Calculated properties

Within r2SCAN meta-GGA, silver tellurate (Ag2TeO4) in #15 is found to have a volume of 13.7 Å³/atom.

Ho3Ge4Si in #190 was studied in r2SCAN meta-GGA, where its volume equals 20.8 Å³/atom.

Within r2SCAN meta-GGA, Re2NaO6 in #225 is found to have a volume of 12.1 Å³/atom.

Within r2SCAN+rVV10, orthorhombic perovskite samarium scandate is found to have a volume of 12.6 Å³/atom. As measured, it has a volume of 12.70 Å³/atom (diffraction).

Within r2SCAN meta-GGA, SnPdY in #189 is found to have a volume of 21.8 Å³/atom.

Within r2SCAN+rVV10, Zn2SiSe4 in #82 is found to have a volume of 22.8 Å³/atom.

Sn4Cu4Pr3 in #71 was studied in r2SCAN meta-GGA, where its volume equals 22.2 Å³/atom.

InSmS3 in #26 was studied in r2SCAN meta-GGA, where its volume equals 23.3 Å³/atom.